PBE+D3(BJ) predicts that Cl substituting for Br (Cl_Br) in SbSBr (Pnma) (1 in 8) has a theoretical largest Eg near the Fermi energy of 1.679 eV and a theoretical ε(lowest unoccupied) − ε(highest occupied) of 1.679 eV. As measured, undoped SbSBr (Pnma) has a band gap of 2.2 eV.
r²SCAN predicts that SnSi3O8 (Cmmm) has a theoretical largest Eg near the Fermi energy of 4.176 eV and a theoretical ε(lowest unoccupied) − ε(highest occupied) of 4.176 eV.
r²SCAN predicts that Cl substituting for Se (Cl_Se) in Li3PSeS3 (Cm) (1 in 8) (remark: doubtful) has a theoretical largest Eg near the Fermi energy of 1.178 eV.
B3LYP predicts that perovskite MgKF3 (Pm-3m) has a theoretical largest Eg near the Fermi energy of 9.842 eV and a theoretical ε(lowest unoccupied) − ε(highest occupied) of 9.842 eV.